Simulation summary

cubic LiLuNiPb [F-43m] by DFT (PBEsol) → lowest ω_opt(Γ) (< 0 if imaginary) 122.0 cm-1
Mn2CoSn [F-43m] by HSE06 hybrid DFT → calculated band gap 0.00 eV
orthorhombic Mo2S8TaZr [Pmm2], ε_biax = -1% in the (010) plane by MS-PBEl → electronic density of states near the Fermi level (within about 0.4 eV) 0.470 states/eV per atom
trigonal Cd3MgS6Zn2 [P3m1], using the MgCd3Zn2Se6 cell parameters by DFT (PBEsol) → average nearest-neighbour interatomic distance 2.527 Å, average S-site bond length (4 nearest neighbors) 2.564 Å
tetragonal C2CuK [P4/mmm] by SevenNet-0 (machine-learned potential) → V/N 23.2 Å^3/atom [measured: C2CuK (P42/mmc): volume = 22.92 Å³/atom (diffraction)]
tetragonal BaFe4P4Y [P4/mmm], at a pressure of 3 GPa by r2SCAN meta-GGA → bulk elastic modulus 132 GPa
Cr3Fe2Co2 [Cm] by r2SCAN meta-GGA → net magnetic moment μ 1.22 μB per atom
tetragonal CoCuNb2 [I4/mmm], +3% [110] uniaxial strain by r2SCAN+rVV10 → electronic density of states near the Fermi level (within about 0.2 eV) 0.925 states/eV per atom, strain energy E_s 9.116 meV per atom, uniaxial tensile stress (negative in compression) 6.301 GPa
rhombohedral Cd7Se3Te4 [R3m] by r2SCAN meta-GGA → CBM effective mass 0.09 m₀
L12 AuCu3, +1.2% [001]/[110] shear strain by r2SCAN meta-GGA → electronic density of states near the Fermi level (within about 0.2 eV) 0.286 states/eV per atom, average electron speed at the Fermi level 9.051 10⁵ m/s, strain energy E_s 0.254 meV per atom, shear stress 0.697 GPa
monoclinic CdI4Nb [C2/m], using the VCdI4 cell parameters by vdW-DF-C09 (remark: doubtful: a missing or small moment may come from starting with too little spin, or none) → electronic density of states near the Fermi level (within about 0.2 eV) 0.959 states/eV per atom
orthorhombic Cu2SiSrTe4 [I222] by r2SCAN meta-GGA → mass per unit volume 5.265 g/cm^3, average nearest-neighbour interatomic distance 2.624 Å, length of lattice vector a 7.024 Å, b 7.914 Å, c-axis length 8.547 Å, average Sr-site bond length (8 nearest neighbors) 3.520 Å
tetragonal AgHfPd [I4mm] by optPBE-vdW → electronic density of states near the Fermi level (within about 0.2 eV) 0.396 states/eV per atom, average electron speed at the Fermi level 5.158 10⁵ m/s
orthorhombic Co2MnPd4Pt [Fmm2] by DFT (PBEsol) → net magnetic moment μ 1.19 μB per atom
hexagonal Al2B6Cd [P6/mmm] by HSE06 hybrid DFT → lowest ω_opt(Γ) (< 0 if imaginary) 172.6 cm-1
orthorhombic CrMnV6 [Cmmm] by RPA@r2SCAN → ΔE_f -0.10 eV per atom
orthorhombic Al3GaMn [Imma], collinear AFM, moments changing sign from one (110) plane to the next by r2SCAN meta-GGA → electronic density of states near the Fermi level (within about 0.2 eV) 0.278 states/eV per atom, maximum local spin moment 2.040 μ_B, energy relative to the FM-initialized state 52.30 meV per Mn atom
monoclinic ordered In0.75Ga0.25Te0.25Se0.75 [Pm], ordered Pm structure with 33% unlike-atom pairs by PET-OMAD-S+D3(BJ) (machine-learned potential) → E − E(Pm order, 39% unlike pairs) -3.225 meV per atom
BaBiO3 [Pm-3m] by mBEEF → electronic density of states near the Fermi level (within about 0.2 eV) 0.156 states/eV per atom
rhombohedral BiCl6V [R-3], +1% [0001] uniaxial strain by HSEsol → net magnetic moment μ 0.25 μB per atom
orthorhombic C3H5N3O8 [Cmc21] by r2SCAN+rVV10 (remark: doubtful) → CBM effective mass 6.50 m₀
rhombohedral C3N6Sc2 [R-3c] by M06-HF → calculated band gap 10.70 eV
trigonal GeSn11 [P31m], +4.5% [0001]/[1-100] shear strain by SCAN → calculated band gap 0.00 eV
trirutile nickel tantalate by WC (remark: doubtful: it includes the strain energy of another functional's geometry) → ΔE_f -2.39 eV per atom
LaPtIn4Ga2 [P4/mmm] by SCAN+rVV10 (remark: doubtful: it includes the strain energy of another functional's geometry) → ΔE_f -0.62 eV per atom
orthorhombic C4H12Si [Pnma] by HSE06+D3 → calculated direct gap E_g,dir 7.199 eV
tetragonal AgCu3Zn4 [P4/mmm], under uniaxial strain of +1.5% in the [001] direction, other dimensions fixed by r2SCAN meta-GGA → electronic density of states near the Fermi level (within about 0.2 eV) 0.242 states/eV per atom, strain energy E_s 1.363 meV per atom, uniaxial tensile stress (negative in compression) 2.069 GPa
rhombohedral Al3Co3Si [R-3m] by HISS → C13 93.22 GPa, C33 325.6 GPa, C44 94.20 GPa, maximum local spin moment 0.670 μ_B, ν_VRH 0.259, longitudinal wave velocity of the polycrystalline aggregate 7.540 km/s
tetragonal FeHfNi6 [P4/mmm], +2% [001] uniaxial strain by OFR2 → net magnetic moment μ 0.61 μB per atom
tetragonal BC2Sc2 [I4/mmm], ε_biax = +0.75% in the (001) plane by DFT (PBEsol) → V/N 11.7 Å^3/atom
cubic ordered Al0.75In0.25N [Pm-3m] by r2SCAN meta-GGA → median optical transition energy 8.835 eV
tetragonal ordered NaIn0.5Al0.5S2 [I-4] by vdW-DF3-opt2 → ΔE_f -1.15 eV per atom